Within HSE06 hybrid DFT, cubic CaTiO$_{3}$ is found to have a calculated minimum vertical band gap of 3.836 eV. When CaTiO3 (orthorhombic perovskite, Pnma) is measured, the smallest direct gap is 3.5 eV (Gamma-Gamma, approximate). Ta$_{3}$VO$_{10}$ (space group Pm) (+0.8% biaxial strain in the (001) plane) was studied in GGA-PBE, where its calculated minimum vertical band gap equals 1.485 eV. Within PBE0@PBE, CdPbO2 (space group P4mm) (at 1 GPa) is found to have a calculated minimum vertical band gap of 3.627 eV. ZnSiN2 (space group P3m1) (+0.8% uniaxial strain along [1-100]) was studied in HSE06@PBE, where its calculated minimum vertical band gap equals 2.178 eV. Al4Se3S (space group P3m1) (on the lattice of Ga4Se3S) was studied in GW (G0W0 from PBE), where its calculated minimum vertical band gap equals 2.881 eV. MgSeO$_{4}$ (space group Cmcm) was studied in GGA-PBE, where its calculated minimum vertical band gap equals 3.135 eV. Ga$_{2}$BiBr (space group R3m) was studied in PBE0@PBE, where its calculated minimum vertical band gap equals 1.592 eV. PbMgSe2 (space group P3m1) (on the lattice of PbCdSe2) was studied in HSE06@PBE, where its calculated minimum vertical band gap equals 2.477 eV. Within PBE+D3(BJ), GaBO2Se (space group Cc) (on the lattice of GaBO2Te) is found to have a calculated minimum vertical band gap of 1.401 eV. SbBiO$_{4}$ (space group Cmcm) was studied in rSCAN, where its calculated minimum vertical band gap equals 2.963 eV. anatase-type ZrO$_{2}$ was studied in r2SCAN meta-GGA, where its calculated minimum vertical band gap equals 4.694 eV. Experimentally, ZrO2 (monoclinic, P21/c) has a smallest direct gap of 5.3 eV (electron energy loss spectroscopy). ZrRuN$_{2}$ (space group R$\bar{3}$m) (+1.5% uniaxial strain along [11-20]) was studied in HSE06@PBE, where its calculated minimum vertical band gap equals 1.913 eV. Within HSE06@PBE, CdSnO$_{2}$ (space group P4/nmm) is found to have a calculated minimum vertical band gap of 1.734 eV. TaNbO5 (space group Pm) was studied in HSE06+D3(BJ), where its calculated minimum vertical band gap equals 3.785 eV. V$_{2}$MnCoAs$_{2}$ (space group R3m) (-3% biaxial strain in the (11-20) plane) was studied in MS2, where its calculated minimum vertical band gap equals 0.477 eV. SiWO$_{5}$ (space group I4mm) (at 15 GPa) was studied in GGA-PBE, where its calculated minimum vertical band gap equals 1.991 eV. ordered Ge$_{0.8}$Si$_{0.2}$ (space group C2/m) was studied in r²SCAN+rVV10, where its calculated minimum vertical band gap equals 0.650 eV. In experiments on Ge0.8Si0.2 (hexagonal (lonsdaleite, 2H) random alloy, P63/mmc), the band gap is 0.57 eV (nanostructure, 4 K, photoluminescence). A 2D sheet of PbSn$_{3}$O$_{4}$ (+1.2% uniaxial strain along a shortest lattice vector) was studied in DFT-LDA, where its calculated minimum vertical band gap equals 2.599 eV. perovskite-type RbNbO$_{3}$ (space group Amm2) was studied in HSE06@PBE, where its calculated minimum vertical band gap equals 4.809 eV. Within DFT-LDA, a sheet of MgCl2 is found to have a calculated minimum vertical band gap of 6.046 eV. Within HSE06@PBE, In$_{3}$Al$_{2}$BN$_{6}$ (space group P3m1) is found to have a calculated minimum vertical band gap of 1.650 eV. CGeSi$_{14}$ (space group P$\bar{4}$2m) was studied in HSE06 hybrid DFT, where its calculated minimum vertical band gap equals 0.861 eV. Within HSE06@PBE, In2AlP2As (space group P3m1) (at 0.5 GPa) is found to have a calculated minimum vertical band gap of 1.559 eV. Within optB86b-vdW, Zn$_{2}$ScAl$_{3}$O$_{8}$ (space group R$\bar{3}$m) (+0.8% biaxial strain in the (0001) plane) is found to have a calculated minimum vertical band gap of 3.660 eV.